DFT results

We ran DFT (r2SCAN) on Cu2ZnSiS4 (Pmn21) and found that its r2SCAN-calculated ε_inf is 6.57.

We ran DFT (r2SCAN) on GaInZn3O6 (#160) and found that its r2SCAN-calculated ε_inf is 4.12.

When defect chalcopyrite cadmium aluminum selenide is calculated with DFT (r2SCAN), the r2SCAN-calculated ε_inf is 5.52.

When LiNbO3-type ZnSnO3 (R3c) is calculated with DFT (r2SCAN), the r2SCAN-calculated ε_inf is 4.31.

When Al2GeSe (#122) is calculated with DFT (r2SCAN), the r2SCAN-calculated ε_inf is 9.22.

We ran DFT (r2SCAN) on TiAg2Cs2S4 (#132) and found that its r2SCAN-calculated ε_inf is 4.52.

We ran DFT (r2SCAN) on trirutile-type magnesium bismuthate and found that its r2SCAN-calculated ε_inf is 5.68.

We ran DFT (r2SCAN) on Sc6Ca2SrO12 (#147) and found that its r2SCAN-calculated ε_inf is 4.20.

We ran DFT (r2SCAN) on rhombohedral bismuth(III) telluride and found that its r2SCAN-calculated ε_inf is 23.90. When Bi2Te3 (R-3m) is measured, the electronic permittivity is 85 (single crystal, in the basal plane, infrared optics).